Simulation summary

SevenNet-0+D3(BJ) (machine-learned potential) run on GeInSbSe [P3m1, trigonal] finished: bulk elastic modulus = 32 GPa
PBEsol run on Al4PAs2Sb [Pmm2, orthorhombic] finished: bulk elastic modulus = 70 GPa
MACE-MPA-0 (machine-learned potential) run on VWSi2C4 [P3m1, trigonal] finished: bulk elastic modulus = 189 GPa
HSE06 run on BaMnGa2Ge [P4/mmm] finished: bulk elastic modulus = 84 GPa
PBEsol run on Sr4Li3AgAs4 [Imm2] finished: bulk elastic modulus = 46 GPa
PBEsol run on VPd2Zn [Fmmm, orthorhombic] finished: bulk elastic modulus = 179 GPa
PET-OMAD-S (machine-learned potential) run on Ir2GaAl [P4/mmm, tetragonal] finished: bulk elastic modulus = 225 GPa
PBEsol run on Cs2NaTaTe2Se2 [C2] finished: bulk elastic modulus = 13 GPa
PBEsol run on Na2AgF3 [Immm, orthorhombic] finished: bulk elastic modulus = 55 GPa
PBEsol run on AgInZrSe3 [P21/m, monoclinic] finished: bulk elastic modulus = 37 GPa
MACE-MPA-0 (machine-learned potential) run on NbCu5 [F-43m, cubic] finished: bulk elastic modulus = 146 GPa
PBEsol run on scheelite-type BaWO4 [I41/a] finished: bulk elastic modulus = 63 GPa; vs observed: bulk modulus 57 GPa (scheelite, powder x-ray diffraction under pressure)
PET-MAD-S 1.6 (machine-learned potential) run on In5C3N [P63mc] finished: bulk elastic modulus = 105 GPa
MACE-MPA-0+D3(BJ) (machine-learned potential) run on Ba2CdSeO6 [Fm-3m, cubic] finished: bulk elastic modulus = 104 GPa
PET-OMat-S+D3(BJ) (machine-learned potential) run on Cd4S2SeTe [Amm2, orthorhombic] finished: bulk elastic modulus = 51 GPa
HSE06 run on Lu2CS [P63/mmc] finished: bulk elastic modulus = 118 GPa
PBEsol run on NaLa2NbO6 [R3, rhombohedral] finished: bulk elastic modulus = 69 GPa
PBEsol run on Ba2In2O5 [P21/c] finished: bulk elastic modulus = 58 GPa
PBEsol run on ZrAgInSn [Pmmm, orthorhombic] finished: bulk elastic modulus = 100 GPa
PET-OMAD-S (machine-learned potential) run on CdO [P42/mnm, tetragonal] finished: bulk elastic modulus = 91 GPa; vs observed: CdO (halite, Fm-3m): bulk modulus 148 GPa (static compression)
MACE-MPA-0 (machine-learned potential) run on MoNi3 [P63/mmc, hexagonal] finished: bulk elastic modulus = 205 GPa
PET-MAD-S 1.6 (machine-learned potential) run on GaB4As5 [Cm] finished: bulk elastic modulus = 115 GPa
PET-MAD-S 1.6 (machine-learned potential) run on AlNb2Mo2W [Cm, monoclinic] finished: bulk elastic modulus = 175 GPa
SevenNet-0 (machine-learned potential) run on TiMoC [R-3m, rhombohedral] (remark: doubtful: the cell is unstable against strain in DFT) finished: bulk elastic modulus = 137 GPa
LDA run on Sb4Se4TeS [P2/m] finished: bulk elastic modulus = 46 GPa
MACE-MPA-0 (machine-learned potential) run on TaNi6Sn [P4/mmm] finished: bulk elastic modulus = 190 GPa
HSE06+D3(BJ) run on Hf2SnS4Se2 [Cm] finished: bulk elastic modulus = 41 GPa
PBEsol run on NaMgVO4 [Cmcm, orthorhombic] finished: bulk elastic modulus = 92 GPa
PET-OMat-S (machine-learned potential) run on Mo4Pt [R-3m, rhombohedral] finished: bulk elastic modulus = 239 GPa
PBEsol run on W2TiC3 [I4/mmm, tetragonal] finished: bulk elastic modulus = 343 GPa
PBEsol run on TiZrCGe [P-6m2, hexagonal] finished: bulk elastic modulus = 159 GPa
PBEsol run on Y3ScAs3S [Amm2, orthorhombic] finished: bulk elastic modulus = 88 GPa